DFT results

When CoGe (No. 62) is calculated with r2SCAN meta-GGA, the Pugh's ratio B/G is 1.50, the longitudinal speed of sound is 5.80 km/s, the transverse elastic wave velocity vt is 3.45 km/s, the Debye-averaged speed of sound is 3.82 km/s, the Debye temperature θD is 482 K and the minimal lattice thermal conductivity (k_min) is 1.3 W/mK. When CoGe (P213) is measured, the Debye temperature is 403 K (calorimetric, T^3 term of the low-temperature heat capacity).

When Ca₂MgPd₄Sb₃ (No. 115) is calculated with r2SCAN meta-GGA, the V/N is 21.8 Å^3/atom.

When lacunar spinel AlV₄S₈ (No. 216) is calculated with HSE06 hybrid DFT, the theoretical bandgap is 0.24 eV.

We ran r2SCAN+U+rVV10 on CdFe₂I₈ (No. 12) and found that its energy above the convex hull is 84 meV atom⁻¹, its ρ is 4.81 g/cm³ and its ΔEf with SOC is -0.335 eV/atom.